DFT results

HSE06 gives AgTi2Se4 in P2/m a sizes of the largest moments within atomic spheres (Ti) of 0.53 μB.
HSE06 gives Cl6 Co1 Rb1 Ru1 in C2 a sizes of the largest moments within atomic spheres (Co) of 2.68 μB and a sizes of the largest moments within atomic spheres (Ru) of 0.75 μB.
HSE06 predicts that Fe2 O8 Sr3 in R-3m has a sizes of the largest moments within atomic spheres (Fe) of 2.35 μB and a sizes of the largest moments within atomic spheres (O) of 0.20 μB.
HSE06 gives Br12 K4 O1 Ti4 in C2/m a sizes of the largest moments within atomic spheres (Ti) of 0.94 μB.
HSE06 predicts that Mg1 Na3 O6 Ru2 in P-1 has a sizes of the largest moments within atomic spheres (Ru) of 0.31 μB.
HSE06 gives Ag1 C4 Mg3 O12 in C2 a sizes of the largest moments within atomic spheres (Ag) of 0.49 μB.
HSE06 gives Si64Se in P-43m a sizes of the largest moments within atomic spheres (Se) of 0.42 μB.
HSE06 gives F8 Rb3 Te1 in I-42m a sizes of the largest moments within atomic spheres (Te) of 0.18 μB.
HSE06 predicts that Ba2 Co1 Cs1 O4 in Cmcm has a sizes of the largest moments within atomic spheres (Co) of 2.79 μB and a sizes of the largest moments within atomic spheres (O) of 0.27 μB.
HSE06 predicts that O9 Pd1 V3 in C2/c has a sizes of the largest moments within atomic spheres (Pd) of 0.59 μB.
HSE06 gives Mo1 S1 Se9 Ta4 in R3m a sizes of the largest moments within atomic spheres (Ta) of 0.42 μB.
HSE06 gives Br6 Cr1 In1 Rb2 in Fm-3m a sizes of the largest moments within atomic spheres (Cr) of 3.25 μB.
HSE06 predicts that Ca1 F6 Fe1 Tl2 in I4/mmm has a sizes of the largest moments within atomic spheres (Fe) of 3.46 μB.
HSE06 predicts that Ba2CoSbO6 in I4/mmm has a sizes of the largest moments within atomic spheres (Co) of 3.02 μB and a sizes of the largest moments within atomic spheres (O) of 0.17 μB.
HSE06 predicts that Fe3 In1 O12 Sr4 in Im-3m has a sizes of the largest moments within atomic spheres (Fe) of 3.26 μB.
HSE06 predicts that F5 H8 N2 Ti1 in Pnma has a sizes of the largest moments within atomic spheres (Ti) of 0.69 μB.
HSE06 predicts that La1 O6 Ti2 Y1 in Pmc21 has a sizes of the largest moments within atomic spheres (Ti) of 0.67 μB.
HSE06 gives molybdenum trichloride (MoCl3) in P-31c a sizes of the largest moments within atomic spheres (Mo) of 2.08 μB.
HSE06 gives Ga1 Ni6 Sb1 in P4/mmm a sizes of the largest moments within atomic spheres (Ni) of 0.85 μB.
HSE06 predicts that Mo2 Na3 O6 Tb1 in C2/m (remark: 4f moments left out) has a sizes of the largest moments within atomic spheres (Mo) of 1.72 μB.
HSE06 gives Ca3 Fe2 Ga2 O10 in Pc a sizes of the largest moments within atomic spheres (Fe) of 3.30 μB and a sizes of the largest moments within atomic spheres (O) of 0.14 μB.
HSE06 predicts that Cl5 O2 Pa2 in Cmmm has a sizes of the largest moments within atomic spheres (Pa) of 0.72 μB.
HSE06 gives Ag1 F12 K4 Mg3 in Im-3m a sizes of the largest moments within atomic spheres (Ag) of 0.65 μB.
HSE06 gives F6 Rb4 V1 in R-3c a sizes of the largest moments within atomic spheres (V) of 2.29 μB.
HSE06 predicts that monoclinic lanthanum vanadite has a sizes of the largest moments within atomic spheres (V) of 1.51 μB. Experiment gives it an ordered moment of 1.3 μB (monoclinic, for V).
HSE06 predicts that huntite-type terbium iron borate (remark: 4f moments left out) has a sizes of the largest moments within atomic spheres (Fe) of 4.08 μB. In the lab, TbFe3(BO3)4 (P3121) shows an ordered moment of 4.4 μB (for Fe, roughly, at 2 K, by neutron diffraction, on a powder).
HSE06 gives Li2MoCl6 in R-3 a sizes of the largest moments within atomic spheres (Mo) of 1.41 μB.
HSE06 gives Sc2S in P63mc a sizes of the largest moments within atomic spheres (Sc) of 0.13 μB.
HSE06 gives Am1 Cr1 Nb1 O6 Sr1 in F-43m a sizes of the largest moments within atomic spheres (Am) of 6.45 μB and a sizes of the largest moments within atomic spheres (Cr) of 2.37 μB.
HSE06 gives Cr1 Na4 O4 in P-1 a sizes of the largest moments within atomic spheres (Cr) of 1.53 μB.
HSE06 gives Cl5 K2 Mn1 in I4mm a sizes of the largest moments within atomic spheres (Mn) of 3.68 μB.
HSE06 gives lithium ytterbium sulfide (LiYbS2) in R-3m a sizes of the largest moments within atomic spheres (Yb) of 0.97 μB.